According to HSEsol, ordered Bi₂S₀.₅Te₂.₅ (space group Cm, no. 8) (shear strain of +1.5% between the [010] and [001] directions) has a calculated minimum direct energy gap of 0.809 eV.

According to HSE06, TlAlPo2 (space group I4/mcm) (+1.5% biaxial strain in the (001) plane) has a calculated minimum direct energy gap of 0.766 eV, a median optical excitation energy of 3.681 eV, an elastic strain energy of 2.156 meV/atom and an average in-plane stress (tensile positive) of 0.662 GPa.

According to r2SCAN0, Sc₂Zr₂O₇ (space group Fd-3m, no. 227) has a calculated minimum direct energy gap of 4.468 eV.

According to LDA, AgC2N3 (space group Pnma) has a calculated minimum direct energy gap of 3.487 eV.

At the HSEsol level, C₂H₄P₄ (space group Cc, no. 9) (under 3 GPa pressure) shows a calculated minimum direct energy gap of 2.009 eV and a hole eff. mass (directional harmonic avg.) of 1.131 mₑ.

According to PBEsol, pyrochlore Bi₂Sn₂O₇ (space group Fd-3m, no. 227) (under uniaxial strain of +1% in the [110] direction) has a calculated minimum direct energy gap of 2.874 eV.

At the Hartree-Fock level, Cu₂CdGeS₂Te₂ (space group Fmm2, no. 42) (under uniaxial strain of +0.75% in the [001] direction) shows a calculated minimum direct energy gap of 6.795 eV.

Experiment gives Li3TaO4 (C2/c) at ambient pressure a smallest direct gap of 4.85 eV (diffuse reflectance). According to HSE06, β-Li₃TaO₄ (space group C2/c, no. 15) (under 10 GPa pressure) has a calculated minimum direct energy gap of 6.124 eV.

At the DD-RSH-CAM level, C4H8N10O8 (space group P-1) shows a calculated minimum direct energy gap of 5.639 eV.

At the LC-ωPBE level, Pb5SnSe6 (space group C2/m) shows a calculated minimum direct energy gap of 4.296 eV.

At the M11-L level, SeO₂ (space group Cc, no. 9) shows a calculated minimum direct energy gap of 4.046 eV.

At the PBEsol0 level, Cs4ZnCdSb2H2 (space group Pm) shows a calculated minimum direct energy gap of 2.544 eV.

According to PBEsol, ordered Hf₀.₂₅Ti₀.₇₅O₂ (space group P422, no. 89) (at the lattice parameters of HfZr₃O₈) has a calculated minimum direct energy gap of 1.833 eV.

According to GW (G0W0 from PBE), C₄H₆Cl₁₀Si₄ (space group P-1, no. 2) has a calculated minimum direct energy gap of 7.602 eV.

According to HSE06+D3(BJ), BiSH (space group P3m1, no. 156) (at the lattice parameters of BiSF) has a calculated minimum direct energy gap of 1.591 eV.

According to HSE06+D3, CO₂ (space group Pnma, no. 62) (under 0.5 GPa pressure) has a calculated minimum direct energy gap of 8.498 eV and a hole eff. mass (directional harmonic avg.) of 3.722 mₑ.

At the HSE06 level, SrSbVO₅ (space group P-1, no. 2) ((100) in-plane biaxial strain of -2%) shows a calculated minimum direct energy gap of 3.651 eV, an elastic strain energy of 3.059 meV/atom and an average in-plane stress (tensile positive) of -1.354 GPa.

According to ωB97X, SnPb₅S₂Se₄ (space group C2/m, no. 12) has a calculated minimum direct energy gap of 4.462 eV.

At the DD-r2SCANH level, BeMg₂Te₃ (space group Cmc2₁, no. 36) shows a calculated minimum direct energy gap of 4.094 eV and a median optical excitation energy of 6.386 eV.

At the DD-r2SCANH level, PbZnTe₂ (space group R3m, no. 160) ((0001) in-plane biaxial strain of -2%) shows a calculated minimum direct energy gap of 1.592 eV.

Measurements on unstrained HfO2 (phase not stated) find a smallest direct gap of 5.9 eV. At the PBEsol level, HfO2 (space group Pca21) (+2.25% shear strain between [010] and [001]) shows a calculated minimum direct energy gap of 4.552 eV.

According to HSE06, Ga₆AsSb₅ (space group R3, no. 146) has a calculated minimum direct energy gap of 0.476 eV.

According to rev-vdW-DF2, As₂SSe₂ (space group R-3m, no. 166) (under 2 GPa pressure) has a calculated minimum direct energy gap of 0.145 eV.

According to PBE0, Pb₂SnHf₃O₉ (space group P4/mmm, no. 123) has a calculated minimum direct energy gap of 3.848 eV.

According to HSE06, SrGaBO₄ (space group Pnma, no. 62) has a calculated minimum direct energy gap of 5.549 eV.

At the DSH level, Sn₃Ge₂SiN₈ (space group R3m, no. 160) (under uniaxial strain of +1% in the [1-100] direction) shows a calculated minimum direct energy gap of 2.182 eV.

At the LDA level, Sn₃PtS₈ (space group P-3m1, no. 164) shows a calculated minimum direct energy gap of 1.497 eV.

According to r²SCAN, SrInGaO₄ (space group Imma, no. 74) (at the lattice parameters of BaInGaO₄) has a calculated minimum direct energy gap of 2.104 eV.

According to r2SCAN+rVV10, MnAlB (space group C2/m) (+3.6% biaxial strain in the (001) plane, other dimensions held) (remark: doubtful: the gap is so narrow that the bands may be crossed or inverted) has a calculated minimum direct energy gap of 0.414 eV.

According to HSE06+D3(BJ), C₁₄H₁₄N₄O₆ (space group P-1, no. 2) (under uniaxial strain of -1.5% in the [100] direction) has a calculated minimum direct energy gap of 3.493 eV.

According to r2SCAN+D4, PO2 (space group Im-3) has a calculated minimum direct energy gap of 3.820 eV.

At the GW (G0W0 from HSE06) level, ordered Sc₀.₅Ga₀.₅N (space group R-3m, no. 166) shows a calculated minimum direct energy gap of 4.318 eV.